DFT results

GGA-PBEsol gives cubic ZrSi$_{5}$N$_{8}$ (F-43m) a calculated density of 4.440 g/cm³, a mean nearest-neighbour distance of 1.859 Å, a lattice parameter a of 8.012 Å and a ⟨d⟩ from the Zr site to its 4 NNs of 1.974 Å. GGA-PBEsol predicts that trigonal YAlInN$_{3}$ (P3m1) has a lowest Γ-point phonon frequency excluding acoustic modes (imaginary reported as negative) of 105.5 cm^-1. DFT-LDA gives monoclinic In$_{2}$GaAlN$_{4}$ (Pm) (+3% (010) biaxial strain) a calculated smallest direct gap of 0.389 eV. GGA-PBE gives hexagonal NiSe an electronic density of states near the Fermi level (within about 0.2 eV) of 0.657 states/eV per atom and a mean Fermi speed of 4.049 10⁵ m/s. GW (G0W0 from PBE) predicts that zincblende ZnS (F-43m) (+2.4% (001) biaxial strain) has a calculated E$_{gap}$ of 2.9 eV. Experiment gives unstrained ZnS (sphalerite, F-43m) a band gap of 3.67 eV. Tersoff (force field) gives 3C-SiC (+1% biaxial strain in (111), no Poisson relaxation) (remark: without LO-TO splitting) a top zone-centre optical mode of 977 cm^-1. As measured, unstrained SiC (3C (zinc blende), F-43m) has a highest zone-centre phonon of 797.5 cm⁻¹ (292 K, FTIR reflectance). GGA-PBE predicts that Ir2PtNiSi4 (Pm) has a calculated density of 10.89 g/cm³, a mean nearest-neighbour distance of 2.397 Å, a lattice parameter a of 5.368 Å, a b-axis lattice constant of 3.525 Å, a unit-cell parameter c of 6.046 Å and a conventional-cell β of 90.43 degrees. PBE0@PBE predicts that monoclinic LuAlS$_{3}$ (C2/m) has a calculated E$_{gap}$ of 3.5 eV.